First-principles data

K2InSi4O10(OH) [P2_1/m, monoclinic]; r2SCAN meta-GGA; average volume per atom: 13.6 Å3/atom; vs lab value: volume 13.51 Å³/atom (293 K, diffraction)
CaMgPt2P2 [Pmc2_1, orthorhombic]; r2SCAN meta-GGA; average volume per atom: 18.3 Å3/atom
BaLaAgSi3 [Fmmm, orthorhombic]; r2SCAN meta-GGA; average volume per atom: 24.4 Å3/atom
Cu2MgAsSe4 [I-42m, tetragonal]; r2SCAN meta-GGA; average volume per atom: 23.5 Å3/atom
Ag2AuAl [P4/nmm, tetragonal]; r2SCAN meta-GGA; average volume per atom: 16.7 Å3/atom
Rb2Ga2As2O7 [P-3m1, trigonal]; r2SCAN meta-GGA; average volume per atom: 18.2 Å3/atom
RbAgTcCl6 [P-31c]; r2SCAN+rVV10; average volume per atom: 29.7 Å3/atom
Fe2Rh3Cu [P4/mmm, tetragonal]; r2SCAN meta-GGA; average volume per atom: 13.2 Å3/atom
CaU2O6 [Immm, orthorhombic]; r2SCAN+U; average volume per atom: 12.9 Å3/atom
Tl3CePm2S6 [C2/m, monoclinic]; r2SCAN+rVV10; average volume per atom: 27.5 Å3/atom
FeRu4Ir7 [P-1, triclinic]; r2SCAN meta-GGA; average volume per atom: 13.8 Å3/atom
Na2CeAcS4 [P2/m, monoclinic]; r2SCAN+rVV10; average volume per atom: 25.7 Å3/atom
W3Cr4 [I4/mmm]; r2SCAN meta-GGA; average volume per atom: 13.9 Å3/atom
Sc3CoGa3Ge2 [P-62m, hexagonal]; r2SCAN meta-GGA; average volume per atom: 16.6 Å3/atom
Cd5(PO4)3Cl [P6_3/m, hexagonal]; r2SCAN meta-GGA; average volume per atom: 12.7 Å3/atom; vs lab value: volume 12.42 Å³/atom (diffraction)
Zr2Pd3Zn [P4mm]; r2SCAN meta-GGA; average volume per atom: 17.1 Å3/atom